Simulation summary

When Sn4Ni3 in C2/m is calculated with r2SCAN+D4, the a-axis length is 12.144 Å, the cell length b is 4.043 Å, the unit-cell edge length c is 5.183 Å and the unit-cell angle β is 105.10 degrees. When it is measured, a = 12.214, b = 4.06, c = 5.219 Å (diffraction, on the paper's own axes).
We ran AM05 on defect chalcopyrite zinc gallium selenide and found that its a-axis length is 5.548 Å and its unit-cell edge length c is 10.917 Å. When it is measured, a = 5.496, c = 10.99 Å (thiogallate).
When BiCu3S3 in P212121 (on the r2SCAN structure) is calculated with r2SCAN0, the theoretical VBM–CBM gap is 2.54 eV. Measurements on BiCu3S3 (P212121) find an optical gap of 1.2 eV (direct forbidden Tauc fit, optical absorption).
We ran optB88-vdW on KI in Fm-3m and found that its ΔH_f is -1.59 eV per atom. As measured, KI (Fm-3m) has a formation enthalpy of -327.9 kJ/mol (298 K).
We ran r2SCAN+rVV10 on niobium tin carbide MAX phase and found that its volume is 15.8 Å³/atom.
We ran r2SCAN0 on rock-salt ytterbium arsenide and found that its theoretical VBM–CBM gap is 0.00 eV. Experimentally, it has a band gap of 0 eV (a metal, no gap).
When platinum diselenide (PtSe2) in P-3m1 is calculated with vdW-DF-cx, the ΔH_f is -0.38 eV per atom.
We ran r2SCAN0 on 1T-palladium ditelluride and found that its a-axis length is 4.036 Å and its unit-cell edge length c is 5.265 Å. Experimentally, PdTe2 (P-3m1) has a = 4.028 Å (Cd(OH)2 (C6) type).
When hcp rhenium is calculated with vdW-DF-cx, the a-axis length is 2.756 Å and the unit-cell edge length c is 4.446 Å. In the lab, it shows a = 2.76, c = 4.45 Å.
We ran revPBE+D3 on B2 cesium chloride and found that its zone-center transverse-optic mode frequency ω_TO is 80.5 cm^-1. As measured, it has a zone-centre TO phonon of 101 cm⁻¹ (CsCl type).
We ran G0W0 from PBE on InF3 in R-3c (on the r2SCAN structure) and found that its theoretical direct band gap is 8.02 eV. As measured, InF3 (R-3c) has a band gap of 8.2 eV.
We ran RPBE on CsCdAuS2 in Cmme and found that its volume is 33.1 Å³/atom. Experimentally, it has a volume of 27.93 Å³/atom (diffraction).